Calculated properties

Calculations on β-Nb2N (space group P-31m) with PET-OMat-S (machine-learned potential) yield a formation energy of -0.88 eV/atom. In experiments on it, the formation enthalpy is -255.6 kJ/mol (298.15 K, combustion bomb calorimetry).

Calculations on MgFeO2 (space group I41/amd) with DFT (PBEsol) yield a formation energy of -1.79 eV/atom.

Calculations on Ba2Bi2O2Te2S (space group C2/m, No. 12) with MS0 (remark: doubtful: it includes the strain energy of another functional's geometry) yield a formation energy of -1.54 eV/atom.

Calculations on Ba4N3F (space group Pm-3m, No. 221) with DFT-LDA yield a formation energy of -1.09 eV/atom.

With r2SCAN meta-GGA, we obtain for Be3Zn5S5Se3 (space group P3m1) a formation energy of -0.95 eV/atom.

Calculations on InHI (space group Immm, No. 71) with PBEsol+SOC (remark: doubtful: it includes the strain energy of another functional's geometry) yield a formation energy of -0.33 eV/atom.

Calculations on VNi2 (space group Cmcm, No. 63) with SevenNet-0 (machine-learned potential) yield a formation energy of -0.24 eV/atom.

With rSCAN, we obtain for SrCaAuSb (space group F-43m) a formation energy of -1.02 eV/atom.